Calculated properties

CsNb9Se18 (C2/m) by DFT-r2SCAN -> volume 33.5 Å^3/atom
BaKGeP2 (Fmmm, orthorhombic) by DFT-r2SCAN -> volume 30.8 Å^3/atom
ScAgSe2 (Fd-3m, cubic) by r2SCAN+rVV10 -> volume 21.6 Å^3/atom
CaGeSe2 (Pm) by r2SCAN+rVV10 -> volume 25.1 Å^3/atom
TiK4OS3 (R3m, rhombohedral) by DFT-HSE06 -> volume 30.7 Å^3/atom
ordered K0.5Na0.5IO3 (R3, rhombohedral) by r2SCANh -> volume 16.9 Å^3/atom
Sb4Te2S (R-3m, rhombohedral) by rev-vdW-DF2 -> volume 30.2 Å^3/atom
lithium magnesium borate (LiMgBO3) (P63/m, hexagonal) by DFT-r2SCAN -> volume 9.2 Å^3/atom
coccinite (mercuric iodide) by r2SCAN+rVV10 -> volume 40.2 Å^3/atom [experimental value: volume 39.46 Å³/atom (diffraction)]
BiTlO2 (P2, monoclinic) by DFT-HSE06 -> volume 21.3 Å^3/atom
Pt3La4Si (Pmn21, orthorhombic) by DFT-r2SCAN -> volume 25.6 Å^3/atom
NaCd4As3 (P4/mmm) by DFT-r2SCAN -> volume 25.6 Å^3/atom [experimental value: NaCd4As3 (R-3m): volume 24.12 Å³/atom (200 K, diffraction)]